First-principles data

Compound & Space group & System & Functional & Remark & Result & experiment \\
\hline
monoclinic CoCuAl(100) slab & P21/m & 15.4 Å film & r2SCAN meta-GGA & - & γ_surf 1.89 J m-2 & - \\
orthorhombic Al2VO5 & Cmcm & - & MACE-MPA-0 (machine-learned potential) & without LO-TO splitting & highest Γ-point phonon frequency 794 1/cm & - \\
tetragonal Ag4Zn5Al(110) slab & P4/mmm & 7.9 Å film & r2SCAN meta-GGA & doubtful: the k-mesh, or the interpolation on it, may be too coarse & avg. NN distance r_NN 2.734 Å; slab thickness d between the centres of the outermost atoms 6.151 Å; closest atom–atom distance 2.665 Å & - \\
orthorhombic CaZrO3(010) slab & Cmcm & 20.7 Å film & r²SCAN+D3(BJ) & - & γ_surf 1.98 J m-2 & - \\
tetragonal Co2AgCu(100) slab & I4/mmm & 7.1 Å film & MACE-MPA-0 (machine-learned potential) & - & γ_surf 1.22 J m-2 & - \\
pseudobrookite Sc2TiO5(001) slab & - & 5.0 Å film & rigid-ion Morse (force field) & - & γ_surf 1.49 J m-2 & - \\
HgSb2Se2Cl2 & C2/m & - & HSE06 hybrid DFT & - & directionally averaged hole effective mass (harmonic mean) 2.469 m0 & - \\
trigonal NaCaLaF6 & P3 & - & HSE06 hybrid DFT & - & lattice parameter a 6.093 Å; cell length c 3.770 Å & - \\
monoclinic CoPt3CuNi3 & C2 & - & EAM (force field) & - & incompressibility 198 GPa & - \\
tetragonal Ca5Ge3 & I4/mcm & - & r2SCAN meta-GGA & - & lattice parameter a 7.690 Å; cell length c 14.81 Å & a = 7.716, c = 14.885 Å \\
tetragonal LaFeCoB2 & I-4m2 & V_La⁰ center, 25-atom cell & r2SCAN meta-GGA & - & electronic density of states near the Fermi level (within about 0.4 eV) 0.584 states/eV per atom & - \\
monoclinic ordered Cd0.25Mg0.125Zn0.625Te & Cm & - & HSE06 hybrid DFT & - & mean bond length at the Zn site for 4-fold coordination 2.675 Å; mean bond length at the Mg site for 4-fold coordination 2.774 Å & - \\